* L12 PdCu3 in Pm-3m, -1% uniaxial strain along [111]: vdW-DF2 volume 14 Å³ per atom; vs lab value: unstrained PdCu3 (Pm-3m): volume 12.56 Å³/atom (diffraction)
* Sn4SeS3 in No. 2: r²SCAN+rVV10 volume 25 Å³ per atom
* HgSe in No. 217: PET-MAD-S 1.6 (machine-learned potential) volume 38 Å³ per atom; vs lab value: HgSe (F-43m): volume 27.98 Å³/atom (diffraction)
* Rh3GaGe2 in No. 191: GGA-PBEsol volume 16 Å³ per atom
* CuIr7 in Fm-3m: CHGNet 0.3.0 (machine-learned potential) volume 14 Å³ per atom
* SrLaCu2In12 in No. 139: r²SCAN volume 25 Å³ per atom
* CsLi2Cl3 in No. 115: r²SCAN-L volume 25 Å³ per atom
* Na2AgPd3Al4 in No. 115: PET-OMAD-S (machine-learned potential) (remark: doubtful: it relaxed to a cell whose proportions differ from the given one's by over 8%) volume 18 Å³ per atom
* In5N2P2Sb in No. 160: r²SCAN volume 23 Å³ per atom
* U4Te3O4 in No. 139, +4.5% uniaxial strain along [001]: GGA-PBEsol volume 19 Å³ per atom
* ferroelectric LiTaO3: MACE-MPA-0 (machine-learned potential) volume 11 Å³ per atom; vs lab value: volume 10.57 Å³/atom (293 K, diffraction)
* S in No. 139: HSE06+D3(BJ) volume 21 Å³ per atom; vs lab value: S (Fddd): volume 26.15 Å³/atom (293 K, diffraction)
* NaSbSe2 in No. 166: HSE volume 26 Å³ per atom
* Mo2Co in I4/mcm: GGA-PBEsol volume 14 Å³ per atom
* ScMnSi in No. 129: r²SCAN volume 16 Å³ per atom
* cubic perovskite CaRuO3: PET-OMat-S (machine-learned potential) volume 12 Å³ per atom; vs lab value: CaRuO3 (Pnma): volume 11.29 Å³/atom (diffraction)
* Ta8Hg in No. 139, +1.6% uniaxial strain along [110]: PET-MAD-S 1.6 (machine-learned potential) volume 18 Å³ per atom
* LaN2 in Fm-3m: r²SCAN volume 17 Å³ per atom
* anatase TiO2 in No. 141, -1% uniaxial strain along [100]: LAK volume 12 Å³ per atom; vs lab value: unstrained TiO2 (I41/amd): volume 11.35 Å³/atom (298 K, diffraction)
* NbGe in No. 71, +1.5% uniaxial strain along [100]: PET-MAD-S 1.6 (machine-learned potential) volume 18 Å³ per atom
* C2BiO3 in No. 12: DFT-LDA volume 13 Å³ per atom
* HfMo2O8 in No. 164: r²SCAN+D3(BJ) volume 16 Å³ per atom
* Hf2Pd2SiGe3 in No. 38: HSE volume 17 Å³ per atom
* Ta3Co2Cu in P4/mmm: BEEF-vdW volume 15 Å³ per atom